Task: estimate the revTPSS result for YBi2O4Cl (P4/mmm).
Answer: calculated smallest valence-to-conduction band gap at the same k-point 1.592 eV

Q: What does DFT-PBEsol give for tetragonal SrHfO3 (I4/mcm)?
A: The ε(0) is 34.9.
In the lab, SrHfO3 (Pnma) shows a static permittivity of 31 (ceramic, at 1 MHz).

Q: What does DFT (LDA) give for ordered SrBr1.5I0.5 (P-6m2) (remark: without LO-TO splitting)?
A: The top zone-centre optical mode is 189 cm⁻¹.

Task: estimate the SevenNet-0 (machine-learned potential) result for SbNbTe4 (Cmmm) (remark: doubtful: it relaxed to a cell whose proportions differ from the given one's by over 8%).
Answer: heat of formation -0.12 eV per atom

Task: estimate the BLYP result for Si7C3 (R3m) (+1.5% biaxial strain in the (0001) plane).
Answer: average volume per atom 15.1 A^3/atom

Q: What does HSE06@PBE give for Sr2ZrHfO6 (P4/mmm) (at 8 GPa)?
A: The calculated smallest valence-to-conduction band gap at the same k-point is 5.713 eV.

Q: What does DFT (LDA) give for Ag4GeSe2S2 (P-42_1m)?
A: The heat of formation is -0.05 eV per atom.

Q: What does r²SCAN+D3(BJ) give for Cs2CdF2Cl2 (P4/mmm)?
A: The average volume per atom is 28.2 A^3/atom.

Q: What does PBE+D3(BJ) give for Ga8Te2Se5S (P3m1) (-1% uniaxial strain along [11-20])?
A: The cell length a is 3.833 Å, the cell parameter along the c axis is 32.16 Å, the ρ is 5.062 g/cm^3, the mean distance to the closest neighbouring atom is 2.478 Å, the shortest Ga–X distance (X in the first shell) is 2.413 Å and the distance from gallium to the furthest atom in its first coordination sphere is 2.616 Å.

Q: What does DFT-PBE give for ScMn5Sn2C2 (I4/mmm) ((110) in-plane biaxial strain of -1.5%)?
A: The electron spin polarization in an energy window around EF is -30.76 %, the max. atomic spin moment ms is 2.796 μB, the strain energy is 2.600 meV per atom and the average in-plane stress (tensile positive) is -2.306 GPa.

Q: What does LDA+U give for NaAuRe2O8 (I-4)?
A: The electron band mass is 0.68 m0.

Task: estimate the DFT-PBEsol result for MgZn5Se3Te3 (P3m1) (using the CdZn5Se3Te3 cell parameters).
Answer: bulk elastic modulus 51 GPa

Task: estimate the DFT (r2SCAN) result for In4GaBP6 (Cm).
Answer: hole conductivity effective mass (directional harmonic mean) 0.172 m0

Q: What does DFT-PBEsol give for SrTi2GeO6 (P4/mmm)?
A: The calculated smallest valence-to-conduction band gap at the same k-point is 2.147 eV.

Task: estimate the DFT-PBEsol result for Au5CuSn6 (P-3m1).
Answer: cell length a 4.302 Å, cell parameter along the c axis 16.29 Å, ρ 11.20 g/cm^3 and mean distance to the closest neighbouring atom 2.746 Å

Q: What does DFT (r2SCAN) give for Hf2Ti6CN3 (C2/m) (-1.5% uniaxial deformation along [100])?
A: The average volume per atom is 13.2 A^3/atom.

Task: estimate the DFT-PBE result for TiRhCoAl (Pmmm).
Answer: density of states N(E) averaged over approximately EF ± 0.2 eV 0.652 states/eV per atom, mean Fermi speed 2.967 10⁵ m/s, electron spin polarization in an energy window around EF 22.94 % and max. atomic spin moment ms 0.569 μB

Q: What does HSE06@PBE give for tetragonal perovskite KNbO3 ((001) in-plane biaxial strain of +1.5%)?
A: The calculated smallest valence-to-conduction band gap at the same k-point is 4.109 eV.

Task: estimate the DFT-PBEsol result for beta-tin Si (I4_1/amd).
Answer: average volume per atom 15.0 A^3/atom
In the lab, Si (Fd-3m) shows a volume of 20.02 Å³/atom (diffraction).

Q: What does optB88-vdW give for HfSnS2Se2 (P3m1) ((0001) in-plane biaxial strain of +2%)?
A: The average volume per atom is 25.5 A^3/atom.

Task: estimate the DFT-PBEsol result for Ba2SnTiO6 (P4/mmm) (relaxed from Pmmm).
Answer: total energy with respect to the P4/mmm structure 0.00 meV per atom

Q: What does DFT-PBEsol give for Nb2C (P-3m1) ((0001) in-plane biaxial strain of +0.5%)?
A: The density of states N(E) averaged over approximately EF ± 0.2 eV is 0.493 states/eV per atom, the strain energy is 1.044 meV per atom and the average in-plane stress (tensile positive) is 2.404 GPa.

Q: What does DFT-PBEsol give for cubic WC (remark: without LO-TO splitting)?
A: The top zone-centre optical mode is 422 cm⁻¹.

Task: estimate the PBE+D3(BJ) result for Ag2Bi2SO3 (Imm2).
Answer: heat of formation -0.59 eV per atom

Q: What does DFT (LDA) give for ordered Sn0.4Si0.6 (Cm) ((001) in-plane biaxial strain of +1%)?
A: The average volume per atom is 25.4 A^3/atom.

Q: What does PET-MAD-S 1.6 (machine-learned potential) give for CdZn4S5 (R3m)?
A: The lowest Γ-point phonon frequency excluding acoustic modes (imaginary reported as negative) is 35.59 cm⁻¹.

Q: What does PET-MAD-S 1.6 (machine-learned potential) give for FeB-type ZrSi?
A: The average volume per atom is 17.7 A^3/atom.
In the lab, it shows a volume of 17.41 Å³/atom (diffraction).

Q: What does r²SCAN+D4 give for Cs2Tl2Br3Cl3 (Fmm2) (-0.8% uniaxial deformation along [010])?
A: The electron band mass is 0.27 m0.

Q: What does revPBE give for Sc2InN3 (P-3m1) (at 4.5 GPa)?
A: The average volume per atom is 12.0 A^3/atom.

Task: estimate the DFT-PBEsol result for Ti4C3N (Pm-3m).
Answer: bulk elastic modulus 276 GPa

Q: What does HSE06@PBE give for MgCd5Se3Te3 (P3m1) (+1% uniaxial strain along [0001])?
A: The calculated smallest valence-to-conduction band gap at the same k-point is 0.997 eV.

Q: What does DFT-PBE give for a two-dimensional (2D) nanosheet of CoMoS2Se2?
A: The workfunction is 4.91 eV.